DFT results

## C5MoSi2Ti2 in No. 160
PET-MAD-S 1.6 (machine-learned potential) results
volume: 11.9 Å3/atom

## CoRuTaTi in No. 99
PBE results
volume: 14.7 Å3/atom

## L21-AlNi2Ti
EAM (force field) results
volume: 13.9 Å3/atom

## ReW in No. 65
r2SCAN results
volume: 15.4 Å3/atom

## C4FeZn3 in No. 71, at a pressure of 12 GPa
PBEsol results
volume: 9.2 Å3/atom

## germanium selenide (GeSe) in No. 186
rev-vdW-DF2 results
volume: 28.6 Å3/atom
measured: GeSe (Pnma): volume 22.57 Å³/atom (diffraction)

## C4Si3Ti in No. 160
GFN1-xTB (tight binding) results
volume: 11.3 Å3/atom

## Ge3Ni4Si in No. 31, under uniaxial strain of +1% in the [001] direction
LDA results
volume: 12.5 Å3/atom

## 1T-HfSe2 in P-3m1, +0.8% biaxial strain in the (0001) plane
optB88-vdW results
volume: 25.7 Å3/atom

## hexagonal PtSn
PBEsol results
volume: 20.0 Å3/atom
measured: volume 19.78 Å³/atom (diffraction)

## Ag in Fm-3m
SevenNet-0 (machine-learned potential) results
volume: 18.1 Å3/atom
measured: volume 17.06 Å³/atom (diffraction)

## manganese telluride (MnTe) in No. 225
r2SCAN results
remark: doubtful
volume: 25.3 Å3/atom
measured: MnTe (P63/mmc): volume 25.08 Å³/atom (diffraction)

## Co4LaP4Y in No. 12, magnetic moments reversed on every other (110) plane
PBE results
volume: 14.5 Å3/atom

## Ni2Sn2Sr in No. 129
PBE results
volume: 21.2 Å3/atom

## MoSi4TaTi2 in No. 25
PBE results
volume: 15.2 Å3/atom

## alpha-PbO2-type zinc fluoride
PBEsol results
volume: 11.4 Å3/atom
measured: ZnF2 (P42/mnm): volume 11.56 Å³/atom (293 K, diffraction)